{"formula": "Ce2SbTe", "sg": "P4/mmm, tetragonal", "xc": "r²SCAN+rVV10", "highest magnetic moment on any atom [Bohr magnetons]": 1.11, "saturation magnetization [T]": 0.20, "magnitude of the spin polarization at the Fermi level [%]": 43, "energy change from FM to the most stable non-FM ordering [meV per magnetic atom]": 4}
{"formula": "gamma-Ni", "measured": "ordered moment 0.6 μB (for Ni, reduced to saturation at 0 K), saturation magnetisation 0.641 T", "xc": "r²SCAN+rVV10", "highest magnetic moment on any atom [Bohr magnetons]": 0.81, "saturation magnetization [T]": 0.83, "magnitude of the spin polarization at the Fermi level [%]": 76, "energy change from FM to the most stable non-FM ordering [meV per magnetic atom]": 92}